GaSiO3 [P-31m] | evGW0 from r2SCAN | least direct gap by evGW0: 6.74 eV
luzonite-type InGa3P4 | r2SCAN | net magnetic moment: 0.0 μB/atom
antiperovskite La3PbC | PBEsol, Reuss's bound at 300 K | Reuss bulk modulus at 300 K by PBEsol: 62.9 GPa
wurtzite GaN [P63mc] | r2SCAN | lattice thermal conductivity along a at 300 K by the Boltzmann equation in r2SCAN: 229.87 W/(m K) | lattice thermal conductivity along b at 300 K by the Boltzmann equation in r2SCAN: 229.87 W/(m K) | lattice thermal conductivity along c at 300 K by the Boltzmann equation in r2SCAN: 231.69 W/(m K) | free path beyond which half of the heat is carried at 300 K by the Boltzmann equation in r2SCAN: 356.3 nm | mean lattice thermal conductivity with one isotope of each element at 300 K by the Boltzmann equation in r2SCAN: 315.29 W/(m K) | share of the heat-carrying phonons' scattering that is by four-phonon collisions at 300 K by the Boltzmann equation in r2SCAN: 5.7 %; vs experiment: thermal conductivity 2 W/(cm K) (single crystal, 1e+18 carriers per cm³, in the basal plane, 298 K, n-type, laser flash), thermal conductivity 200 W/(m K) (along c)
Sc2Ni3Be [R-3m], (02-21) surface, no spin | r2SCAN | surface energy: 2.0 J/m2
Tl3NbS4 [I-43m] | HSE06+D3 | volume: 27 Å³/atom
orthorhombic SmAlO3 | HSE06 | lattice thermal conductivity along a at 300 K by the Boltzmann equation in HSE06: 8.33 W/(m K) | lattice thermal conductivity along b at 300 K by the Boltzmann equation in HSE06: 8.64 W/(m K) | lattice thermal conductivity along c at 300 K by the Boltzmann equation in HSE06: 10.22 W/(m K) | free path beyond which half of the heat is carried at 300 K by the Boltzmann equation in HSE06: 77.5 nm | mean lattice thermal conductivity with one isotope of each element at 300 K by the Boltzmann equation in HSE06: 9.18 W/(m K) | share of the heat-carrying phonons' scattering that is by four-phonon collisions at 300 K by the Boltzmann equation in HSE06: 5.0 %
Ti3PN [Cmcm] | r2SCAN with the coupling to phonons | Sommerfeld coefficient γ in r2SCAN, with any correction for spin-orbit coupling: 5.83 mJ/(mol K²)
FeCo2 (102) surface [P4/mmm] | r2SCAN | work function: 4.5 eV
MgFeGe [P4/nmm] | revTPSS | net magnetic moment: 0.7 μB/atom
Sc5Pt4Hg [R-3m] | r2SCAN | volume: 18 Å³/atom
Fe4CoSiB2 (111) surface [I4/mcm] | r2SCAN | surface energy: 2.4 J/m2
antifluorite Ca2Ge | DD-RSH-CAM with spin-orbit coupling | theoretical band gap: 1.1 eV
CsSb2S4 [P-1] | HSE06+D3 | theoretical band gap: 1.8 eV; vs experiment: band gap 2.05 eV (experimental gap quoted from McCarthy and Kanatzidis)
CdZn3O4 [P3m1], start: HSE06, carriers: electrons | G0W0 from HSE06, with spin-orbit coupling where it matters, at 300 K | density-of-states mass of the electrons by G0W0: 0.21 mₑ
MgGeAs2 [I-42d] | r2SCAN | electron-phonon coupling λ with 0.1 holes per atom in r2SCAN: 0.76 | logarithmic mean energy of the phonons that couple with 0.1 holes per atom in r2SCAN: 11.3 meV | superconducting temperature by anisotropic theory with 0.1 holes per atom in r2SCAN: 5.6 K | superconducting temperature with 0.1 holes per atom in r2SCAN: 5.0 K
Hf2Cr3Si [P63/mmc] | r2SCAN | largest atomic moment: 1.81 μB | magnetisation: 0.00 T | size of the spin polarisation at Fermi level: 0.00 % | lead of parallel spins over the best other order: -20 meV per magnetic atom
CaHgZn2S4 [I-42m] | r2SCAN | volume: 24 Å³/atom
LaZnPO [P4/nmm] | BSE on r2SCAN | linear dichroism of the P K edge: 0.12 Mb | depth of the P K edge's first peak under the conduction band by the Bethe-Salpeter equation: -1.2 eV
Y2GeS [I41/amd] | r2SCAN, Reuss's bound at 300 K | Reuss bulk modulus at 300 K by r2SCAN: 75.5 GPa
MgCdGe2P4 [I-4], temperature: 600, carriers: electrons, doping: 19 | AMSET, without screening, in r2SCAN with spin-orbit coupling | mobility of electrons at 600 K by AMSET: 92 cm²/(V s) | Seebeck coefficient with 10¹⁹ electrons per cm³ at 600 K by AMSET: -429 μV/K | peak power factor with electrons at 600 K by AMSET: 49.9 μW/(cm K²)
CuAl2-type Ta2Ni [I4/mcm], spin-orbit: if heavy | Ziman's formula (on r2SCAN's electron-phonon coupling, with PBEsol's spin-orbit correction) | rise of the phonon-limited resistivity with temperature at 300 K in r2SCAN, with any correction for spin-orbit coupling: 0.358 % per K
V4GaC3 [P63/mmc] | G0W0 from r2SCAN | lifetime of electrons at 2 eV by G0W0: 3.2 fs | inelastic mean free path of electrons at 2 eV by G0W0: 0.6 nm | inelastic mean free path of electrons at 5 eV by G0W0: 0.4 nm | lifetime of holes at 2 eV by G0W0: 8.4 fs | inelastic mean free path of holes at 2 eV by G0W0: 2.55 nm
SrZnBi2 (118) surface [I4/mmm] | r2SCAN+rVV10 | surface energy: 0.7 J/m2
Al6Ge5 [R-3c] | HSE06 | lattice thermal conductivity in its best direction at 300 K by the Boltzmann equation in HSE06: 6.94 W/(m K)
Ag2CdSiSe3S [P1], bands: hse06, direction: fastest, kelvin: 300, field: 100, length: 50 | ensemble Monte Carlo (on r2SCAN's valleys corrected by HSE06) | mean velocity of electrons over their first 50 nm at 100 kV/cm: 2.66 10⁷ cm/s | electron mobility along the field by Monte Carlo: 550 cm²/(V s)
Pr2WC2 [P42/mnm] | r2SCAN | volume: 18 Å³/atom
Mo3Cr [Fm-3m] | r2SCAN | largest atomic moment: 1.22 μB | magnetisation: 0.06 T | size of the spin polarisation at Fermi level: 7 %
Y2AuTe [Cmcm] | the Boltzmann equation for a metal (r2SCAN, scaled by Ziman's formula, with PBEsol's spin-orbit correction) | phonon-limited resistivity at 77 K by Ziman's formula in r2SCAN, with any correction for spin-orbit coupling: 13.11 μΩ cm
MgZn3Te4 [I-42m] | r2SCAN's harmonic phonons, and in part a learned potential's expansion of a structure that it relaxed and DFT didn't | zero-point shift of the gap, with r2SCAN's phonons: -66 meV | shift of the gap at 300 K from the static crystal's, with r2SCAN's phonons: -179 meV | change of the gap with temperature near 300 K, with r2SCAN's phonons: -0.509 meV/K
Bi2Sn2Se5 [P-3m1] | r2SCAN+rVV10 | bulk modulus: 39 GPa
VAl [Cmmm] | r2SCAN, from the optical spectrum | plasma energy of the free electrons: 3.23 eV